PET-MAD-S 1.6 (machine-learned potential) gives alpha2-trititanium aluminide a volume of 16.7 Å³ per atom. As measured, it has a volume of 16.72 Å³/atom (300 K, diffraction).
DFT-r2SCAN gives LaNiSnSi in Cmcm, No. 63 a volume of 20.8 Å³ per atom.